Calculated properties

| crystal | space group | method | theoretical min. direct gap [eV] | theoretical band gap with SOC [eV] | lab value |
|---|---|---|---|---|---|
| BeGeN2 | Pna21 | DFT-HSE06 | 5.03 | 5.03 | BeGeN2 (Pmc21): band gap 4.9 eV (powder, diffuse reflectance) |